Simulation summary

- BiSeI (Pnma), (010) surface, 8.5 Å film: DFT-LDA electron affinity 4.26 eV; vs observed: BiSeI (Pnma): electron affinity 4.1 eV (film, UPS ionisation energy minus the measured optical gap)
- ZrHfBrCl5 (Cm): rev-vdW-DF2 mean distance from Cl to its 2 nearest neighbours 2.535 Å, mean distance from Br to its 2 nearest neighbours 2.673 Å
- Rb2Sb2Al2O7 (P-3m1): SevenNet-0 (machine-learned potential) energy of formation -2.19 eV/atom
- CdMg3STe3 (Pmm2): PBE0 computed band gap 2.87 eV
- La5Sn3 (P63/mcm), neutral interstitial hydrogen, cell size N_atoms = 32: r2SCAN meta-GGA density of states within about 0.4 eV of the Fermi level 0.838 states/eV per atom
- Ge3N4 (I-43d), neutral germanium vacancy defect, cell size N_atoms = 28: optB86b-vdW net spin moment of the cell 4.001 μB, largest spin moment on one atom 0.480 μB
- HfTi3Si4 (Pm), neutral Ti vacancy (site 3 of 3), 32-atom cell, from the pure elements: DFT (PBE) (remark: doubtful: it includes the strain energy of another functional's geometry) defect formation energy 3.23 eV
- CdHgTe2 (11-20) surface (R3m), 9.4 Å thick: HSE06 hybrid DFT computed smallest direct gap 1.617 eV
- rutile TiO2 (001) surface (P42/mnm), 5.9 Å thick: DFT (PBEsol) ionization energy 6.92 eV; vs observed: ionisation energy 7.36 eV (single crystal, (001) face, photoelectron spectroscopy)
- delta′-Ti2N (110) surface (I41/amd), 5.8 Å thick: DFT (PBEsol) density of states within about 0.2 eV of the Fermi level 0.973 states/eV per atom
- GaAlAs2 (P3m1), tin dopant on a gallium site (site 3 of 3), substitution level 1/9: DFT (PBEsol) lattice constant a 4.034 Å, lattice constant c 19.90 Å, mean distance from the doped site to its 4 nearest neighbours 2.654 Å, change in volume per atom 1.712 %
- Heusler MnNi2Ge (110) surface (Fm-3m), 4.1 Å thick: DFT-LDA net moment 1.19 μB/atom